## tetragonal CaLa2S4 (space group No. 122), under biaxial strain of +2% in the (001) plane
r2SCAN results
remark: without LO-TO splitting
maximum zone-center phonon frequency (no LO-TO splitting): 283 cm^-1

## trigonal SnZrSi2O8 (space group No. 156)
PBEsol results
electron effective mass m*: 1.29 m_0

## orthorhombic GeSiCSn (space group No. 25), at 4.5 gigapascals
PBEsol results
DOS within ~0.2 eV of EF: 0.247 states/eV per atom
mean magnitude of the group velocity on the Fermi surface: 8.702 10⁵ m/s

## La3YO6 (space group Cm), +2% biaxial strain in the (001) plane
PBEsol results
strain energy per atom: 8.528 meV per atom
mean biaxial stress (tension positive): 4.563 GPa

## wurtzite GaN (space group No. 186)
PBE0@PBE results
calculated minimum direct energy gap: 3.853 eV
measured: band gap = 3.5 eV (wurtzite, 300 K)

## matlockite-type BaFCl (space group No. 129)
PET-OMat-S (machine-learned potential) results
average volume per atom: 24.3 Å³/atom
measured: volume = 23.25 Å³/atom (diffraction)

## orthorhombic K2NaGaP2 (space group No. 72)
HSE06@PBE results
calculated E_gap: 2.01 eV

## hexagonal CeZn5 (space group No. 191)
revPBE results
calculated E_gap: 0.00 eV